Computed values

Task: estimate the HISS result for orthorhombic C₂Cl₃N [Cmc2₁] (under 3 GPa).
Answer: effective mass of electrons 1.04 m_0

Q: What does MACE-MPA-0 (machine-learned potential) give for monoclinic RuLaGeSi [P2₁/m]?
A: The formation enthalpy is -0.84 eV atom⁻¹.

Q: What does DFT-r2SCAN give for Sc6GeC [P2/m]?
A: The crystal density is 3.283 g/cc, the nearest-neighbor distance averaged over all atoms is 2.577 Å, the lattice parameter a is 6.578 Å, the unit cell dimension b is 3.279 Å, the unit cell dimension c is 8.392 Å and the β (conventional cell) is 98.06 degrees.

Experimentally, unstrained ScSe (Fm-3m) has a volume of 20.09 Å³/atom (diffraction).
Q: What does rSCAN give for rock-salt ScSe (biaxially strained by -1.5% in the (111) plane)?
A: The volume is 20.1 Å3/atom.

Q: What does DFT-HSE06 give for rhombohedral ZrLa₂CaO₆ [R3]?
A: The formation enthalpy is -3.53 eV atom⁻¹.

Task: estimate the DFT-r2SCAN result for monoclinic Sn₆S₅ [C2/m] (uniaxial strain ε = -1.6% along [001]).
Answer: calculated energy gap 0.00 eV

Task: estimate the DFT-PBEsol result for monoclinic RuNa₃F₇ [Cm] (fixed Ag₃RuF₇ cell).
Answer: magnetic moment 0.18 μ_B/atom

Task: estimate the PBEsol0 result for rhombohedral Sn₃TiS₈ [R3̄m] (biaxially strained by -1% in the (112̄0) plane).
Answer: calculated energy gap 1.99 eV

Task: estimate the SevenNet-0 (machine-learned potential) result for rhombohedral Al₃Se₃S [R3̄m].
Answer: formation enthalpy -0.82 eV atom⁻¹

Q: What does DSH give for monoclinic C₄H₁₀N₄Se₂ [P2₁/c]?
A: The calculated energy gap is 4.89 eV.

Task: estimate the DFT-r2SCAN result for triclinic AlCd₂AgSe₄ [P1] (P1 chemical order, 58% hetero-pairs).
Answer: volume 26.7 Å3/atom

Task: estimate the HSE06+D3(BJ) result for monoclinic TiS₂ [C2/m].
Answer: calculated minimum vertical band gap 1.226 eV

Q: What does SevenNet-0 (machine-learned potential) give for tetragonal CdPb₂Te₃ [I4/mmm]?
A: The C44 is 1.97 GPa, the Poisson's ratio νH in the Hill approximation is 0.334, the polycrystalline longitudinal elastic wave velocity vl is 2.399 km s⁻¹, the vt (polycrystal) is 1.197 km s⁻¹ and the Debye temperature ΘD from the average sound velocity is 124.0 K.

Q: What does DFT-PBEsol give for monoclinic Fe₄SiGe₃ [Cm] (↑↓↑↓ spin stacking of (010) planes)?
A: The calculated energy gap is 0.00 eV.

Task: estimate the DFT-PBEsol result for hexagonal Zr₅As₄ [P6₃/mcm].
Answer: volume 18.3 Å3/atom

Q: What does RPA@r2SCAN give for tetragonal AlGaNi₂Sr [I4̄m2]?
A: The formation enthalpy is -0.33 eV atom⁻¹.

Task: estimate the HISS result for monoclinic Co₃Pt₂Mn [C2/m].
Answer: DOS within ~0.2 eV of EF 0.215 states/eV per atom, spin polarization ratio near the Fermi energy -15.90 % and highest spin magnetic moment among all atomic sites 4.143 μB

Task: estimate the DFT-r2SCAN result for orthorhombic Ga₂AlZn₃Au₆Sr₃ [F222] (biaxially strained by -1.5% in the (010) plane).
Answer: lattice parameter a 6.093 Å, unit cell dimension b 11.57 Å, unit cell dimension c 18.17 Å, crystal density 9.373 g/cc, nearest-neighbor distance averaged over all atoms 2.743 Å and smallest first-neighbour distance of zinc 2.602 Å

Task: estimate the DFT-r2SCAN result for tetragonal AgBaTeF [P4/nmm].
Answer: formation enthalpy -2.21 eV atom⁻¹

In the lab, unstrained ZnO (wurtzite, P63mc) shows a band gap of 3.35 eV (300 K, direct).
Task: estimate the DFT-HSE06 result for B1 ZnO (under uniaxial strain of +1.5% in the [001] direction, other dimensions fixed).
Answer: calculated minimum vertical band gap 3.728 eV, strain energy Es 1.643 meV per atom and tension-positive uniaxial stress 3.510 GPa

Task: estimate the DFT-r2SCAN result for trigonal HgCdBeSe₃ [P3m1] (under biaxial strain of +1% in the (0001) plane, other dimensions fixed).
Answer: hole eff. mass (directional harmonic avg.) 0.210 m_0, strain energy Es 1.554 meV per atom and average in-plane stress (σxx + σyy)/2 (tensile > 0) 1.097 GPa

Task: estimate the PET-OMat-S (machine-learned potential) result for tetragonal Pd₆ReMg [I4mm].
Answer: volume 15.3 Å3/atom

Q: What does GAM give for Co4InSn2Sb [I4/mmm]?
A: The formation enthalpy is 0.65 eV atom⁻¹.

Q: What does DFT-PBEsol give for monoclinic B₂Al₂P₃Sb [Cm]?
A: The polycrystalline longitudinal elastic wave velocity vl is 7.392 km s⁻¹, the vt (polycrystal) is 4.345 km s⁻¹ and the Debye temperature ΘD from the average sound velocity is 553.7 K.